* SnS, doped with 10^19.42 cm⁻³ Na and 10^20.7 cm⁻³ Ge, grown at 200 °C with anion share 1: our DFT code (r2SCAN) (remark: an upper limit) log₁₀ of the charge carried by compensating defects in e per cm³ 12
* Ga-doped GeSi (50% Si, [Ga] = 10^20 cm⁻³) grown at 700 °C: VASP (PBEsol with hybrid band edges) log₁₀ of the hole density in cm⁻³ 20.00, log₁₀ of the charge carried by compensating defects in e per cm³ 14.79, log₁₀ solid solubility (cm⁻³) 19.88, dopant supersaturation 0.0525 eV
* LiTaSe3 in C2: the study of doping limits (r2SCAN, against HSE06's band edges) CBM energy minus n-type Fermi-level pinning energy -0.03 eV, p-type doping limit relative to the valence band maximum 0.66 eV
* La2SbCl2 in R-3m, rhombohedral: vdW-DF3-opt2 formation energy per atom -1.92 eV/atom
* Zr12P13Se11 in Pmm2, orthorhombic, (112) surface plane: r2SCAN+rVV10 surface energy σ 1.21 J/m^2
* MoS2: monolayer MoS2 with 1 Mo, 1 O and 2 H added, structure 3004a1: our DFT code (PBEsol) E − E_start -0.36 eV
* threefold vacancy in polar HfO2 at Δμ(O) = −2 eV: VASP (HSE06 single points, Freysoldt) first-electron trap depth 2.49 eV, structural relaxation energy associated with the first electron 1.24 eV
* crystal of BP grown at anion share 0.5 and a temperature of 900 °C, with beryllium doping of 10^16.3 per cm³: VASP (PBEsol with hybrid band edges) log₁₀ of the hole density in cm⁻³ 16.28, log₁₀ solid solubility (cm⁻³) 18.31, dopant supersaturation -0.760 eV
* Sc2Rh5B2Te in P4/mbm, tetragonal: DFT (r2SCAN) density ρ 8.93 g/cm³, signed distance to the hull of all other phases (positive above) 63 meV/atom, E_coh 5.78 eV/atom, density of states at the Fermi level 0.51 per eV per atom
* Li2GeO3 in Cmc2_1, orthorhombic: PBE0 average volume per atom 10.6 Å³/atom; vs observed: volume = 10.66 Å³/atom (diffraction)
* AgScTiS4 in Imma, (001) surface: r2SCAN+rVV10 surface energy σ 0.75 J/m^2
* K3ScAs2 in Ibam, orthorhombic, (100) surface plane: r2SCAN+rVV10 IP 2.06 eV
* ScCuSn in P6_3mc, hexagonal, (20-23) surface plane: DFT (r2SCAN) surface energy σ 1.47 J/m^2
* EuAgP in P63/mmc: DFT (r2SCAN) largest local moment 6.86 Bohr magnetons, magnetization 1.23 T, modulus of the electron spin polarization P(EF) 100 %, E(lowest non-FM order) − E(FM) 16 meV per magnetic atom
* NaBiTeO6 in P312, trigonal: r2SCAN+rVV10 average volume per atom 13.8 Å³/atom
* calcium ferrite-type CaAl2O4: DFT (r2SCAN) average volume per atom 9.4 Å³/atom; vs observed: CaAl2O4 (P21/c): volume = 12.76 Å³/atom (diffraction)
* crystal of MoSe2 grown at anion share 0.8 and a temperature of 1100 °C, with tantalum doping of 10^20.6 per cm³: our DFT code (r2SCAN) (remark: an upper limit) log₁₀ of the charge carried by compensating defects in e per cm³ 12
* vaterite-type YBO3 in C2/c: DFT (r2SCAN) calculated minimum direct energy gap 5.99 eV
* La3Te2Br2 in R-3m, rhombohedral: vdW-DF3-opt2 density ρ 5.88 g/cm³, signed distance to the hull of all other phases (positive above) 36 meV/atom, density of states at the Fermi level 0.80 per eV per atom
* Sc2Ni2In in P4/mbm, tetragonal, H at an interstitial site (H_i): DFT (r2SCAN) binding energy of a single interstitial H atom 0.52 eV, relaxation volume of one H interstitial 2.0 Å3, H-induced change in net cell magnetic moment (one atom added) 0.00 Bohr magnetons
* TaNiGe in Pnma, orthorhombic: DFT (r2SCAN) calculated electronic band gap 0.00 eV
* BaPd2Ge2 in I4/mmm, (103) surface: r2SCAN+rVV10 work function 3.25 eV
* Cs2Pt7 in P6/m, hexagonal, (0001) surface plane: DFT (r2SCAN) surface energy σ 0.21 J/m^2
* Ba2Cu2O3 in C2/m, monoclinic: DFT (r2SCAN) density ρ 5.05 g/cm³, signed distance to the hull of all other phases (positive above) 41 meV/atom, E_coh 4.75 eV/atom